compound & space group & method & volume scaling exponent of the magnetic moment & incompressibility K [GPa] & experiment \\
\hline
YCr2Fe2 & I4/mmm & DFT-r2SCAN & 2.23 & 67.8 & - \\
tetragonal Y6AgAl & I4/mmm, No. 139 & DFT-r2SCAN & 0.10 & 50.8 & - \\
tetragonal Sc3Zn2In & P4/mmm, No. 123 & DFT-r2SCAN & 0.61 & 78.6 & - \\
cubic Mn & Im-3m, No. 229 & DFT-r2SCAN & 0.57 & 79.6 & Mn (I-43m): bulk modulus 131 GPa (powder, X-ray diffraction in a diamond anvil cell to 42 GPa) \\
MnAu4Sn & P4/mmm & DFT-r2SCAN & 0.21 & 112 & - \\
cubic Co2ZnGe & Fm-3m, No. 225 & DFT-r2SCAN & 2.49 & 185 & - \\
orthorhombic Fe3Al2 & Fdd2, No. 43 & DFT-r2SCAN & 0.65 & 145 & - \\
tetragonal FePd6In & P4/mmm, No. 123 & DFT-r2SCAN & 0.24 & 171 & - \\
tetragonal ScNbGe & I4/mmm, No. 139 & DFT-r2SCAN & 0.12 & 118 & - \\
rhombohedral PdF3 & R-3c, No. 167 & DFT-r2SCAN & -0.02 & 35.9 & - \\
cubic Ti6ZnSn & Pm-3, No. 200 & DFT-r2SCAN & 5.12 & 111 & - \\
monoclinic ordered Ba1.5Sr0.5Ni & C2/m, No. 12 & r2SCAN+rVV10 & -0.32 & 11.9 & - \\
orthorhombic Fe6Ni5Pd & Cmmm, No. 65 & DFT-r2SCAN & 0.51 & 190 & - \\
monoclinic Mn2Pd5Au5 & C2/m, No. 12 & DFT-r2SCAN & 0.14 & 158 & - \\
tetragonal MnPd3Zn4 & P4/mmm, No. 123 & DFT-r2SCAN & 0.62 & 133 & - \\
tetragonal MnRuAl2 & P4/mmm, No. 123 & DFT-r2SCAN & 0.84 & 149 & - \\
Y2FeCoGe2C & Cm & DFT-r2SCAN & 2.49 & 107 & - \\
orthorhombic V2Ni3Ga & Cmmm, No. 65 & DFT-r2SCAN & 1.81 & 181 & - \\
MgMn4Rh5 & P4/mmm & DFT-r2SCAN & 0.40 & 166 & - \\
orthorhombic Co2N & Cmmm, No. 65 & DFT-r2SCAN & 1.93 & 229 & - \\
MnFe6Ge & P-6m2 & DFT-r2SCAN & 0.86 & 137 & - \\
orthorhombic MnGaSn2S5 & Cmc2_1, No. 36 & r2SCAN+rVV10 & -0.16 & 20.2 & - \\
A15 V3Pd & Pm-3n & DFT-r2SCAN & 4.36 & 183 & - \\
cubic V6FeRu & Pm-3, No. 200 & DFT-r2SCAN & 3.85 & 208 & - \\
monoclinic Zr4CoPdP2 & Pm, No. 6 & DFT-r2SCAN & 5.13 & 151 & - \\
CuZnF6 & R-3 & DFT-r2SCAN & -0.50 & 32.6 & - \\
CrRu2Ir5 & Fmm2 & DFT-r2SCAN & 2.51 & 328 & - \\
trigonal Ti3Pd4Sn2 & P-3m1, No. 164 & DFT-r2SCAN & 0.83 & 151 & - \\
tetragonal NbMnPd6 & P4/mmm, No. 123 & DFT-r2SCAN & 0.15 & 186 & - \\
tetragonal La2FeIr3P4 & P-4m2, No. 115 & DFT-r2SCAN & 1.24 & 158 & - \\
orthorhombic V2MoMnB4 & Pmm2, No. 25 & DFT-r2SCAN & 2.38 & 266 & - \\
orthorhombic Ag2NiF5 & Pbam, No. 55 & r2SCAN+U & 0.02 & 70.0 & - \\